Computed values

Within r²SCAN, rock-salt neodymium bismuthide is found to have a shear modulus of 33 GPa and a Young's modulus of 82 GPa.
Within r²SCAN, Dy<sub>2</sub>HfO<sub>5</sub> (space group #63) is found to have a shear modulus of 52 GPa and a Young's modulus of 140 GPa.
Within r²SCAN, YPtSi (space group #62) is found to have a shear modulus of 69 GPa and a Young's modulus of 178 GPa.
Within r²SCAN+rVV10, InGeSe<sub>3</sub> (space group #148) is found to have a shear modulus of 18 GPa and a Young's modulus of 46 GPa.
Y<sub>4</sub>IrTe<sub>3</sub> (space group #65) was studied in r²SCAN+rVV10, where its shear modulus equals 33 GPa and its Young's modulus equals 84 GPa.
CaYSbSe<sub>4</sub> (space group #10) was studied in r²SCAN+rVV10, where its shear modulus equals 29 GPa and its Young's modulus equals 72 GPa.
Within r²SCAN, TiNi<sub>6</sub>Ge (space group #225) is found to have a shear modulus of 99 GPa and a Young's modulus of 257 GPa.
Within r²SCAN, Si2Se (space group Pmmn) is found to have a shear modulus of 26 GPa and a Young's modulus of 62 GPa.
Zr<sub>2</sub>TaC<sub>2</sub> (space group #15) was studied in GGA-PBEsol, where its shear modulus equals 130 GPa and its Young's modulus equals 318 GPa.
Ta<sub>2</sub>BS (space group #194) was studied in GGA-PBEsol, where its shear modulus equals 132 GPa and its Young's modulus equals 328 GPa.
Within r²SCAN+rVV10, SbTeSe<sub>4</sub> (space group #3) is found to have a shear modulus of 12 GPa and a Young's modulus of 29 GPa.
Within r²SCAN, Pt<sub>5</sub>SnSi (space group #123) is found to have a shear modulus of 76 GPa and a Young's modulus of 205 GPa.
KCrO<sub>2</sub> (potassium chromite) (space group #194) was studied in r²SCAN+U, where its shear modulus equals 79 GPa and its Young's modulus equals 196 GPa.
Within r²SCAN+rVV10, BaTaS<sub>3</sub> (space group #194) is found to have a shear modulus of 16 GPa and a Young's modulus of 45 GPa.
Within r²SCAN, Y8MnSc23O48 (space group P1) is found to have a shear modulus of 78 GPa and a Young's modulus of 202 GPa.
Within r²SCAN, B2 TiCo (space group #221) is found to have a shear modulus of 90 GPa and a Young's modulus of 226 GPa. Experimentally, it has a shear modulus of 54 GPa and a Young's modulus of 143 GPa.